Computed values

Formula, Space group, System, experimental value, Method, Remark, Result
ScNaSi2O6 pyroxene(001) surface, -, thickness t = 7.7 Å, -, GGA-PBEsol, -, ionization energy 5.61 eV
L10 PtCo, "P4/mmm, No. 123", -, "ordered moment = 1.7 μB (for Co, on a powder)", WC, -, electronic DOS in a window of about ±0.2 eV centered on the Fermi energy 1.151 states/eV per atom; mean magnitude of the group velocity on the Fermi surface 3.779 10⁵ m/s; spin polarization near the Fermi level -63.76 %; maximum atom-resolved spin moment 1.925 Bohr magnetons
ordered TiSe0.5S0.5(100) surface, "Imm2, No. 44", thickness t = 6.6 Å, -, rVV10, doubtful: it includes the strain energy of another functional's geometry, γ_surf 1.51 J/m^2
SnGe9, Cm, "Si substituting for Ge (site 8 of 9), 1 in 27", -, r²SCAN, doubtful: it includes the strain energy of another functional's geometry, ΔE_sub 0.09 eV
α-BiLi(110) surface, -, thickness t = 7.1 Å, -, GGA-PBEsol, -, work function Φ 4.25 eV
antifluorite Li2S(111) surface, -, thickness t = 6.6 Å, -, HSE03, -, ionization energy 5.31 eV
Ni2Pd(101) surface, "I4/mmm, No. 139", thickness t = 10.3 Å, -, LDA, -, magnetic moment per atom 0.58 Bohr magnetons per atom
ZrN, "P6_3/mmc, No. 194", "Hf-on-Zr substitution (HfZr), 25% Hf doping", -, GGA-PBE, -, electronic DOS in a window of about ±0.4 eV centered on the Fermi energy 0.290 states/eV per atom
SnPbSe2Te, "R3m, No. 160", "neutral Pb-on-Sn antisite (PbSn), 35-atom supercell, elemental reference states", -, PET-MAD-S 1.6 (machine-learned potential), doubtful: it includes the strain energy of another functional's geometry, formation energy -0.07 eV
Au3Ti(100) surface, "I4/mmm, No. 139", thickness t = 4.3 Å, -, GGA-PBE, -, magnetic moment per atom 0.16 Bohr magnetons per atom
ordered chalcopyrite SnZnP2(110) surface, -, thickness t = 4.0 Å, SnZnP2 (I-42d): ionisation energy = 5.2 eV, GGA-PBEsol, -, ionization energy 5.39 eV
WNbTe4, -, 2D sheet, -, GGA-PBEsol, doubtful, electronic DOS in a window of about ±0.4 eV centered on the Fermi energy 0.566 states/eV per atom